cesium tetrachlorocuprate (Cs2CuCl4) in #62 by BLYP → energy of formation -1.48 eV per atom
dicalcium cuprate (Ca2CuO3) in #71 by r2SCANh → bulk modulus 128 GPa
kesterite CZTS by r2SCAN0 → volume 19.9 Å³ per atom [measured: volume = 20.02 Å³/atom (293 K, diffraction)]
half-Heusler BiPdGd by HSEsol → spin moment of Gd 7.06 μB